Computed values

According to LDA, GaBPAs [R3m, No. 160] has an energy of formation of 0.01 eV/atom.

According to PBEsol, ReW3 [Pm-3n, No. 223] (-3% biaxial strain in the (001) plane) has a volume of 15.0 Å³/atom.

At the PET-OMat-S (machine-learned potential) level, CrLuAsS [P4/nmm, No. 129] (remark: doubtful: it relaxed to a cell whose proportions differ from the given one's by over 8%) shows a bulk modulus of 45 GPa.

At the EAM (force field) level, PtCoFe2 [P-6m2, No. 187] shows an elastic constant C44 of 49.21 GPa, a Poisson's ratio (Hill average) of 0.398, a longitudinal speed of sound in a polycrystal of 4.250 km/s, a transverse speed of sound in a polycrystal of 1.750 km/s and an elastic Debye temperature of 258.6 K.

At the r2SCAN+D3(BJ) level, Te [Pm-3m] (started as R-3m) shows a density of states within about 0.4 eV of the Fermi level of 0.551 states/eV per atom and an energy relative to the Pm-3m structure of 0.00 meV/atom.

According to PET-OMAD-S (machine-learned potential), CuMg4As3 [P-6m2] has an energy of formation of -0.23 eV/atom.

At the PBEsol level, NbWO4 [Cmmm] (+0.75% uniaxial strain along [100]) shows a volume of 11.4 Å³/atom.

At the PET-MAD-S 1.6 (machine-learned potential) level, Ta3ZrSi2 [Pmc2_1, No. 26] (+1.5% biaxial strain in the (001) plane) shows a volume of 17.1 Å³/atom.

In experiments on GaP (F-43m), the smallest direct gap is 2.78 eV (zincblende, 300 K). According to GW (G₀W₀@PBE), zinc-blende GaP [F-43m] has a calculated smallest direct gap of 2.659 eV.

According to PBEsol, LaSbIn2O6 [P-3m1, No. 164] has an energy of formation of -1.96 eV/atom.

At the HSE06 level, BiSbSeTe2 [R3m] shows a calculated band gap of 0.27 eV.

At the PBE+D3(BJ) level, Sn2S3Se [Cm, No. 8] shows a volume of 23.2 Å³/atom.

According to PBEsol, NbTaSi2C4 [P3m1, No. 156] (P3m1 order with 20% unlike pairs) has a density of states within about 0.4 eV of the Fermi level of 0.299 states/eV per atom and an energy relative to the P3m1 order with 40% unlike pairs of -90.83 meV/atom.

At the HSE06@PBE level, Pt2CsS3 [R-3m, No. 166] shows a calculated band gap of 2.20 eV.

In experiments on Ag2O (Pn-3m), the volume is 17.50 Å³/atom (diffraction). At the PBEsol level, cubic Ag2O [Pn-3m, No. 224] shows a volume of 17.5 Å³/atom.

At the r2SCAN level, Cr2SbTe [P-6m2] (-1.2% biaxial strain in the (0001) plane) shows a density of states within about 0.2 eV of the Fermi level of 0.295 states/eV per atom, a mean Fermi velocity of 4.427 10⁵ m/s, a spin polarisation near the Fermi level of 93.19 %, a largest spin moment on one atom of 3.654 μB, an energy relative to the unstrained cell of 2.446 meV/atom and a mean in-plane stress, positive in tension of -1.465 GPa.

According to PET-OMat-S (machine-learned potential), SnZnCu2SSe3 [Cm, No. 8] (+1% biaxial strain in the (001) plane) has an energy relative to the unstrained cell of 1.021 meV/atom and a mean in-plane stress, positive in tension of 0.683 GPa.

According to r2SCAN, a 2D form of Sn3GeS8 (+3% uniaxial strain along a shortest lattice vector) has a mean electron mass of 0.42 m_e.

According to rVV10, AlB3N4 [C2/m, No. 12] (-1% biaxial strain in the (001) plane) (remark: doubtful: the cell may not be fully relaxed) has a calculated band gap of 2.63 eV.

At the PBE level, GeSb2Se4 [I-4m2, No. 119] shows a density of 5.614 g/cm³, a mean distance to the nearest neighbour of 2.839 Å, a lattice constant a of 5.741 Å, a lattice constant c of 11.34 Å and a mean distance from the Se site to its first shell of neighbours of 2.862 Å.

At the PBE level, cubic TiPbO3 shows a calculated smallest direct gap of 1.535 eV.

According to PBE, CsCl-type ZnLa has a density of states within about 0.2 eV of the Fermi level of 1.070 states/eV per atom and a mean Fermi velocity of 4.000 10⁵ m/s.

At the MACE-MPA-0 (machine-learned potential) level, TiNbGe2Si2 [F222, No. 22] shows a lowest optical phonon at the zone centre (negative if imaginary) of 127.0 cm⁻¹.

According to PBE, Al4PAsSb2 [Ama2] (remark: doubtful) has a mean electron mass of 0.30 m_e.

At the HSE06 level, NiMnPd2O4 [C2/m, No. 12] (on the lattice of Pd2CoNiO4) shows a net moment of 0.62 μB/atom.

According to PBE, PbNa2NP [P4/mmm, No. 123] (remark: without LO-TO splitting) has a top optical phonon of 427 cm-1.

At the r2SCAN level, Ru2YP2 [I4/mmm, No. 139] (+2% uniaxial strain along [001]) shows a calculated band gap of 0.00 eV.

At the r2SCAN level, HgFe4Mn2Ge [R-3m, No. 166] (remark: not the ground state; doubtful: it includes the strain energy of another functional's geometry) shows an energy of formation of 0.32 eV/atom.

At the PBEsol level, low cristobalite (SiO2) (-0.75% biaxial strain in the (001) plane) shows a strain normal to the (001) plane of -0.265 %.

According to PBE, Rh5MnSc2B2 [P4/mbm, No. 127] has a net moment of 0.00 μB/atom.

At the PBE level, KBBF (Be2KBO3F2) [R32, No. 155] (-2.25% biaxial strain in the (0001) plane) shows a mean electron mass of 0.59 m_e.

At the GLLB-SC level, InAlGaB5N8 [Pm, No. 6] shows a hole mass (harmonic mean over directions) of 1.005 m_e.